Rb2Sn2O3 (C2/c)
functional: r2SCAN+rVV10
density-of-states mass of the electrons: 0.47 mₑ
electron mass in the lightest direction: 0.18 mₑ
electron mass in the heaviest direction: 1.35 mₑ
electrons' distance to the next band at their edge: 0.45 eV
density-of-states mass of the holes: 0.27 mₑ
hole mass in the lightest direction: 0.22 mₑ

BaMg2Bi2 (P-3m1)
functional: r2SCAN meta-GGA
volume: 34.3 Å³ per atom
experiment: volume 33.63 Å³/atom (diffraction)

Rb3Au3As2 (R-3m)
functional: r2SCAN meta-GGA
density: 6.81 g/cm³
cohesive energy: 2.86 eV/atom

HAsO2 (P21/c)
functional: the Bethe-Salpeter equation (on r2SCAN's bands)
binding energy of the lowest singlet exciton by the Bethe-Salpeter equation: 1.005 eV
height of the first bright exciton above the lowest singlet: 41 meV
separation of the lowest singlet from the first that isn't dark: 41 meV
total oscillator strength of the first bright exciton: 4.06 per nm³
best-polarised oscillator strength of the first bright exciton: 12.2 per nm³
height of the lowest singlet exciton above the lowest triplet: 634.7 meV

CdPtF6 (R-3)
functional: HSE06 hybrid DFT
calculated band gap: 4.45 eV

Li5NpO6 (C2/m)
functional: r2SCAN meta-GGA
net magnetic moment: 0.00 μB per atom

CsCrI3 (Pm-3m)
functional: r2SCAN+rVV10
calculated band gap: 0.00 eV

Hg2SnCl6 (P1)
functional: r2SCAN+rVV10
volume: 29.3 Å³ per atom